AgAuSrSnCl6 (R3) was studied in DD-RSH-CAM+SOC, where its calculated band gap equals 4.89 eV. Within r2SCAN, Sr2SiGeO6 (Fm-3m) is found to have a calculated smallest direct gap of 2.092 eV. W2B (I4/mcm) (+1.5% biaxial strain in the (110) plane) was studied in PET-OMAD-S (machine-learned potential), where its volume equals 12.4 Å³ per atom. Experimentally, unstrained W2B (I4/mcm) has a volume of 12.26 Å³/atom (diffraction). Ag3SO4F (P-43m) (at 4 GPa) was studied in HSE06+BSE, where its binding energy of the lowest direct exciton equals 0.788 eV and its refractive index at 589 nm with excitons equals 1.873. Within RS-DDH, ScAlN2 (P3m1) (-2.4% biaxial strain in the (0001) plane) is found to have a calculated smallest direct gap of 4.329 eV. Mo6Sn2O (Fm-3m) was studied in r2SCAN, where its formation energy equals -0.05 eV per atom. Be2SnPbSb4 (I-4) was studied in r2SCAN, where its volume equals 28.7 Å³ per atom. Within HSE06, Ti4AlO2S (P-6m2) is found to have a formation energy of -1.66 eV per atom. Within Stillinger-Weber (force field), CdZn3Se2Te2 (Cm) (+1.2% biaxial strain in the (001) plane) is found to have an energy relative to the unstrained cell of 2.459 meV/atom and a mean in-plane stress, positive in tension of 1.212 GPa. Within HSE06, SnPbSi2CGe3 (Cm) is found to have a volume of 22.0 Å³ per atom. Within MACE-MPA-0 (machine-learned potential), La2ZnHfO6 (R-3) is found to have a volume of 13.5 Å³ per atom. Ge3STe5 (P3m1) was studied in SCAN+rVV10, where its volume equals 25.8 Å³ per atom.